HfSnS₂Se₂ in C2/m, no. 12 was studied in rVV10 (remark: without LO-TO splitting), where its highest optical phonon frequency at Γ equals 297 1/cm.

Within LDA, Ag₄Br₃I in I4̄2m, no. 121 is found to have a bulk modulus B_0 of 41 GPa.

Within PBEsol, In₃NPAs in P3m1, no. 156 (P = 1 GPa) is found to have an atomic volume of 22.4 Å³/atom.

YSH in P6₃/mmc, no. 194 (biaxial ε_∥ = +1%, (112̄0) plane) was studied in PET-OMat-S (machine-learned potential), where its atomic volume equals 15.4 Å³/atom.

NaCl-type BaO (+0.8% [001] uniaxial strain) was studied in rev-vdW-DF2, where its atomic volume equals 22.1 Å³/atom.

Within HSE06, Ra2SeF2 in I4/mmm is found to have a calculated minimum vertical band gap of 3.646 eV.

KSrTlCl₆ in P312, no. 149 was studied in r2SCAN+D4, where its average electron effective mass equals 0.92 m₀.

zinc-blende GaN in F4̄3m, no. 216 was studied in PET-OMAD-S (machine-learned potential), where its enthalpy of formation equals -0.61 eV per atom. Experimentally, GaN (P63mc) has a formation enthalpy of -37.7 kcal/mol (N2 equilibrium pressure).

Within PBEsol, LaPtGeN in P4/nmm is found to have a N(E) within ~0.2 eV of E_F of 0.365 states/eV per atom.

InS in R3̄m, no. 166 (biaxial ε_∥ = -3%, (0001) plane) was studied in r2SCAN+D3(BJ), where its calculated bandgap equals 1.77 eV. Experimentally, unstrained InS (Pnnm) has a band gap of 1.9 eV (single crystal, 300 K, optical measurements).

Within SG4, Sr₃CaS₄ in Pm3̄m, no. 221 is found to have an atomic volume of 25.7 Å³/atom.

Within HSE06, YRuGa₅ in P4/mmm, no. 123 is found to have an enthalpy of formation of -0.57 eV per atom.

α-Bi₂SeO₅ in Aem2, no. 39 (biaxially strained by +1.6% in the (100) plane, cell otherwise fixed) was studied in r2SCAN+D3(BJ) (remark: without LO-TO splitting), where its highest optical phonon frequency at Γ equals 813 1/cm.

Cs2KLa3Te3Se3 in P1 was studied in r²SCAN, where its mean electronic dielectric constant ε_∞ equals 5.128 and its zero-frequency electronic refractive index (directional average) equals 2.264.

Within HSE06, wolframite-type ScTaO₄ is found to have a calculated minimum vertical band gap of 5.795 eV.

Within TM, SnB₂TiS₆ in R3̄, no. 148 (biaxial ε_∥ = +0.5%, (0001) plane) is found to have a total energy per atom referenced to zero strain of 0.345 meV per atom and a mean in-plane stress (negative in compression) of 0.566 GPa.

Ti₆CuPd in Pm3̄, no. 200 was studied in PBEsol, where its polycrystalline Poisson's ratio ν (Hill average) equals 0.346, its aggregate compressional wave velocity V_P equals 5.742 km/s, its transverse acoustic velocity v_T in polycrystalline form equals 2.787 km/s and its θ_D^el equals 375.7 K.

LiIrS₂ in P3m1, no. 156 was studied in PBEsol+SOC, where its average electron effective mass equals 0.52 m₀.

Within PBEsol on HSE06 bands with spin–orbit coupling, GeSi₇ in P4̄3m, no. 215 (+2.4% [111] uniaxial strain) (remark: doubtful) is found to have a spherically averaged electron mobility μ_n (300 K) of 1670 cm²/Vs, a longitudinal electron mobility (parallel to stress, 300 K) of 2659 cm²/Vs, a mean transverse electron mobility (⊥ to the loading axis, 300 K) of 1176 cm²/Vs, a p-type carrier mobility at 300 K (orientational average) of 1208 cm²/Vs, a hole mobility along the stress direction at 300 K of 428.0 cm²/Vs and an average hole mobility perpendicular to the stress at 300 K of 1597 cm²/Vs.

Within PET-OMAD-S (machine-learned potential), half-Heusler LiCaP is found to have an enthalpy of formation of -0.96 eV per atom.

Within SevenNet-0 (machine-learned potential), Lu₂BiAsO₈ in C2, no. 5 is found to have an atomic volume of 12.4 Å³/atom.

Within r²SCAN, 3R-CuAlO₂ (biaxially strained by -3% in the (112̄0) plane, cell otherwise fixed) is found to have a total energy per atom referenced to zero strain of 34.74 meV per atom and a mean in-plane stress (negative in compression) of -19.61 GPa.

In₇PAs₆ in R3m, no. 160 (-1% [112̄0] uniaxial strain) was studied in r2SCAN+D3(BJ)-ATM, where its calculated minimum vertical band gap equals 0.148 eV.

Within LDA, LaY₃Pd₄O₁₀ in Pm, no. 6 (biaxial ε_∥ = +2.4%, (001) plane) is found to have a calculated bandgap of 0.97 eV.